DFT results

r2SCAN meta-GGA predicts that CeThN$_2$ (R$\bar{3}$m) (remark: the magnetic order is undecided) has a maximum local moment m$_{max}$ of 0.66 μ_B, a J$_s$ of 0.14 T, a magnitude of the spin polarisation P at the Fermi energy of 35 % and an E(lowest non-FM order) − E(FM) of 2 meV per magnetic atom.

r2SCAN meta-GGA gives CoMnMoN$_3$ (Cm) a maximum local moment m$_{max}$ of 3.37 μ_B, a J$_s$ of 0.00 T, a magnitude of the spin polarisation P at the Fermi energy of 0.00 % and an E(lowest non-FM order) − E(FM) of -109 meV per magnetic atom.

r2SCAN meta-GGA gives Ba$_3$Nb$_2$VO$_9$ (P6$_3$mc) a maximum local moment m$_{max}$ of 1.76 μ_B, a J$_s$ of 0.00 T and an E(lowest non-FM order) − E(FM) of -58 meV per magnetic atom.

r2SCAN+U predicts that Ba$_4$Mn$_3$Cr(SO$_4$)$_8$ (C2) (remark: the magnetic order is undecided) has a maximum local moment m$_{max}$ of 4.28 μ_B, a J$_s$ of 0.02 T and an E(lowest non-FM order) − E(FM) of -1 meV per magnetic atom.

r2SCAN meta-GGA gives Zr$_2$Fe$_2$GeSi (Pmn2$_1$) a maximum local moment m$_{max}$ of 2.48 μ_B, a J$_s$ of 0.51 T, a magnitude of the spin polarisation P at the Fermi energy of 22 % and an E(lowest non-FM order) − E(FM) of 32 meV per magnetic atom.

r2SCAN meta-GGA predicts that LaNi$_4$Ru (Cmmm) has a maximum local moment m$_{max}$ of 1.12 μ_B, a J$_s$ of 0.41 T, a magnitude of the spin polarisation P at the Fermi energy of 41 % and an E(lowest non-FM order) − E(FM) of 26 meV per magnetic atom.

r2SCAN meta-GGA predicts that Sc$_4$N$_3$Br (P3m1) has a maximum local moment m$_{max}$ of 0.16 μ_B, a J$_s$ of 0.05 T, a magnitude of the spin polarisation P at the Fermi energy of 23 % and an E(lowest non-FM order) − E(FM) of 6.8 meV per magnetic atom.

r2SCAN meta-GGA gives Co$_3$IrPd$_4$ (P$\bar{3}$m1) a maximum local moment m$_{max}$ of 2.19 μ_B, a J$_s$ of 0.91 T, a magnitude of the spin polarisation P at the Fermi energy of 63 % and an E(lowest non-FM order) − E(FM) of 11 meV per magnetic atom.

r2SCAN meta-GGA predicts that Mn2RuAg (I4/mmm) has a maximum local moment m$_{max}$ of 3.95 μ_B, a J$_s$ of 0.00 T, a magnitude of the spin polarisation P at the Fermi energy of 0.00 % and an E(lowest non-FM order) − E(FM) of -91 meV per magnetic atom.

BEEF-vdW predicts that CrMnSi$_2$ (P2$_1$) has a maximum local moment m$_{max}$ of 1.42 μ_B, a J$_s$ of 0.57 T, a magnitude of the spin polarisation P at the Fermi energy of 11 % and an E(lowest non-FM order) − E(FM) of 13 meV per magnetic atom.

r2SCAN meta-GGA gives Cr$_3$SnC$_6$SbTe$_2$ (P3m1) (remark: the magnetic order is undecided) a maximum local moment m$_{max}$ of 3.74 μ_B, a J$_s$ of 0.11 T, a magnitude of the spin polarisation P at the Fermi energy of 2 % and an E(lowest non-FM order) − E(FM) of -110 meV per magnetic atom.

HSE06 hybrid DFT gives iron fluorosulfate (Fe(SO$_4$)F) (C2/c) a maximum local moment m$_{max}$ of 4.09 μ_B, a J$_s$ of 0.00 T and an E(lowest non-FM order) − E(FM) of -52 meV per magnetic atom. In the lab, Fe(SO4)F (C2/c) shows an ordered moment of 4.32 μB (for Fe, 2 K, neutron powder diffraction).

r2SCAN meta-GGA predicts that TiTaCo$_3$Ga (P3m1) has a maximum local moment m$_{max}$ of 1.37 μ_B, a J$_s$ of 0.45 T, a magnitude of the spin polarisation P at the Fermi energy of 100 % and an E(lowest non-FM order) − E(FM) of 78 meV per magnetic atom.

r2SCAN meta-GGA predicts that Zn8FeGa3O9N3 (P1) (remark: the magnetic order is undecided) has a maximum local moment m$_{max}$ of 3.40 μ_B.

r2SCAN+U gives TlAl$_7$Cr$_7$SnSb$_8$O$_{48}$ (C2) (remark: the magnetic order is undecided) a maximum local moment m$_{max}$ of 1.79 μ_B, a J$_s$ of 0.22 T and an E(lowest non-FM order) − E(FM) of 0.0 meV per magnetic atom.

r2SCAN0 predicts that OsSi$_{23}$O$_{48}$ (C2/m) (remark: the magnetic order is undecided) has a maximum local moment m$_{max}$ of 0.98 μ_B and a J$_s$ of 0.04 T.

r2SCAN meta-GGA predicts that Y$_2$UN$_3$ (Immm) has a maximum local moment m$_{max}$ of 1.52 μ_B, a J$_s$ of 0.00 T, a magnitude of the spin polarisation P at the Fermi energy of 0.00 % and an E(lowest non-FM order) − E(FM) of -46 meV per magnetic atom.

r2SCAN meta-GGA gives CoZnB (Cmcm) a maximum local moment m$_{max}$ of 0.83 μ_B, a J$_s$ of 0.34 T, a magnitude of the spin polarisation P at the Fermi energy of 19 % and an E(lowest non-FM order) − E(FM) of 32 meV per magnetic atom.

r2SCAN+U predicts that nickel dichromate (NiCr$_2$O$_7$) (Pa$\bar{3}$) has a maximum local moment m$_{max}$ of 1.68 μ_B, a J$_s$ of 0.00 T and an E(lowest non-FM order) − E(FM) of -4 meV per magnetic atom.

r2SCAN meta-GGA predicts that Zr$_5$CoRhIn (P4/mmm) (remark: the magnetic order is undecided) has a maximum local moment m$_{max}$ of 1.56 μ_B, a J$_s$ of 0.00 T and a magnitude of the spin polarisation P at the Fermi energy of 0.00 %.

r2SCAN+U+rVV10 predicts that Ni$_8$O$_7$(O$_2$) (R$\bar{3}$m) has a maximum local moment m$_{max}$ of 1.66 μ_B, a J$_s$ of 0.00 T and an E(lowest non-FM order) − E(FM) of -100 meV per magnetic atom.

r2SCAN meta-GGA gives Ag2ZrO4 (I41/a) a maximum local moment m$_{max}$ of 0.36 μ_B, a J$_s$ of 0.00 T and an E(lowest non-FM order) − E(FM) of -12 meV per magnetic atom.

r2SCAN+rVV10 predicts that LiMgMnIn$_{13}$GaAs$_{16}$ (P1) (remark: the magnetic order is undecided) has a maximum local moment m$_{max}$ of 4.00 μ_B, a J$_s$ of 0.05 T and a magnitude of the spin polarisation P at the Fermi energy of 63 %.

HSE06 hybrid DFT gives GaTiF$_6$ (P$\bar{1}$) (remark: the magnetic order is undecided) a maximum local moment m$_{max}$ of 0.72 μ_B, a J$_s$ of 0.11 T and an E(lowest non-FM order) − E(FM) of 0.0 meV per magnetic atom.

r2SCAN meta-GGA gives Ti$_{15}$VSi$_8$ (P$\bar{3}$m1) a maximum local moment m$_{max}$ of 0.78 μ_B, a J$_s$ of 0.02 T, a magnitude of the spin polarisation P at the Fermi energy of 3 % and an E(lowest non-FM order) − E(FM) of 9 meV per magnetic atom.

r2SCAN meta-GGA predicts that CuSc$_3$O$_6$ (Ibca) has a maximum local moment m$_{max}$ of 0.96 μ_B, a J$_s$ of 0.00 T and an E(lowest non-FM order) − E(FM) of -19 meV per magnetic atom.

r2SCAN+rVV10 predicts that CrGeTe$_2$ (P4/mmm) has a maximum local moment m$_{max}$ of 3.87 μ_B, a J$_s$ of 0.48 T, a magnitude of the spin polarisation P at the Fermi energy of 100 % and an E(lowest non-FM order) − E(FM) of 38 meV per magnetic atom.

r2SCAN meta-GGA predicts that NaMg$_6$Hf$_6$VB$_{28}$ (P6/m) has a maximum local moment m$_{max}$ of 0.80 μ_B, a J$_s$ of 0.00 T, a magnitude of the spin polarisation P at the Fermi energy of 0.00 % and an E(lowest non-FM order) − E(FM) of -8.2 meV per magnetic atom.

r2SCAN meta-GGA predicts that ScCoRhIn (F$\bar{4}$3m) has a maximum local moment m$_{max}$ of 1.39 μ_B, a J$_s$ of 0.00 T, a magnitude of the spin polarisation P at the Fermi energy of 0.00 % and an E(lowest non-FM order) − E(FM) of -72.5 meV per magnetic atom.

r2SCAN meta-GGA predicts that Al$_2$NbN$_4$H$_2$ (P6$_3$/mmc) (remark: the magnetic order is undecided) has a maximum local moment m$_{max}$ of 0.38 μ_B, a J$_s$ of 0.11 T, a magnitude of the spin polarisation P at the Fermi energy of 76 % and an E(lowest non-FM order) − E(FM) of -1 meV per magnetic atom.

HSE06 hybrid DFT gives LiGdMgSiO$_4$F$_2$ (I4$_1$/acd) (remark: the magnetic order is undecided) a maximum local moment m$_{max}$ of 6.88 μ_B, a J$_s$ of 0.00 T and an E(lowest non-FM order) − E(FM) of 0.0 meV per magnetic atom.

r2SCAN+rVV10 gives MnIn$_{22}$SiAs$_8$Se$_{24}$ (Cm) (remark: the magnetic order is undecided) a maximum local moment m$_{max}$ of 4.26 μ_B, a J$_s$ of 0.04 T and an E(lowest non-FM order) − E(FM) of -1 meV per magnetic atom.